- Ag5CuSn6 in P-3m1, no. 164: SevenNet-l3i5 (machine-learned potential) (remark: without LO-TO splitting) highest zone-center phonon 175 cm-1
- LiAg2BN2 in I4/mmm, no. 139: PBEsol computed band gap 0.00 eV
- NaAgO4 in P2/m, no. 10: SevenNet-l3i5 (machine-learned potential) (remark: without LO-TO splitting) highest zone-center phonon 1042 cm-1
- ZnFeSe2 in P-4m2, -2% uniaxial strain along [001]: rev-vdW-DF2 largest spin moment on one atom 2.838 μB, energy relative to the unstrained cell 0.623 meV/atom, uniaxial stress, positive in tension -0.454 GPa
- KCoNiIn9 in P-6m2, -2.4% biaxial strain in the (10-10) plane: PBEsol volume 22.4 Å³/atom
- Al2Se2ClBr in Pmm2, no. 25, +2.4% biaxial strain in the (001) plane: GW (G0W0 from PBE) computed smallest direct gap 2.679 eV
- Al2AsSb in P-4m2, no. 115: PBE volume 26.9 Å³/atom
- B20 MnSi in P213, no. 198, -1% biaxial strain in the (001) plane: PBE magnetic moment 0.48 μB/atom [experiment: unstrained MnSi (B20, P213): saturation moment per atom 0.2 μB (spontaneous moment per Mn; helimagnetic in zero field)]
- W2Se3S, freestanding sheet, +2% biaxial strain in its plane: PBE lowest optical phonon at the zone centre (negative if imaginary) 93.18 cm⁻¹
- BiGaPSb in Pmm2, no. 25: PET-OMAD-S (machine-learned potential) bulk modulus 42 GPa
- W3S4Se2, freestanding sheet: HSE06 computed smallest direct gap 2.419 eV
- Ga2SiTe in P3m1, no. 156, +2% biaxial strain in the (0001) plane, other dimensions held: PBE+D3(BJ) lowest optical phonon at the zone centre (negative if imaginary) 43.59 cm⁻¹
- RuSi in F-43m, no. 216: r²SCAN (remark: doubtful: the cell is unstable against strain in DFT) bulk modulus 132 GPa
- PdAu2CdZn4 in R-3m, no. 166: PBEsol density 11.85 g/cm³, mean distance to the nearest neighbour 2.636 Å, lattice constant a 4.414 Å, lattice constant c 21.79 Å, mean distance from the Pd site to its 8 nearest neighbours 2.643 Å
- cubic GeTe in Fm-3m: mBJ computed smallest direct gap 0.367 eV
- VFe6Co5 in Cmmm, no. 65, +2.25% shear strain between [100] and [010]: WC (remark: doubtful) density of states within about 0.4 eV of the Fermi level 0.771 states/eV per atom, spin polarisation near the Fermi level -44.09 %, largest spin moment on one atom 2.789 μB
- V2S3Se in P3m1: PBE+D3(BJ) volume 17.1 Å³/atom
- CSi5 in I-4m2, no. 119: PET-MAD-S 1.6 (machine-learned potential) formation energy 0.23 eV/atom
- BaPbFeBiO6 in F-43m, spins ferromagnetic: HSEsol magnetic moment 0.31 μB/atom
- Zr4Co2In5 in P2/m, no. 10, -1.5% biaxial strain in the (001) plane: PBE density of states within about 0.4 eV of the Fermi level 0.551 states/eV per atom, energy relative to the unstrained cell 4.964 meV/atom, mean in-plane stress, positive in tension -2.609 GPa
- Zr3Mo3Si2 in R32, +1% biaxial strain in the (0001) plane: PET-OMAD-S (machine-learned potential) energy relative to the unstrained cell 2.899 meV/atom, mean in-plane stress, positive in tension 2.779 GPa
- Cd3HgS4 in P3m1: PBE (remark: doubtful: it includes the strain energy of another functional's geometry) formation energy -0.54 eV/atom
- zinc-blende GaP in F-43m: GFN1-xTB (tight binding) volume 22.5 Å³/atom [experiment: volume 20.24 Å³/atom (diffraction)]
- ZnPbSn2O6 in Cm, no. 8: PBE density 5.952 g/cm³, mean distance to the nearest neighbour 2.056 Å, lattice constant a 14.12 Å, lattice constant b 3.288 Å, lattice constant c 8.272 Å, β of the conventional cell 118.3 °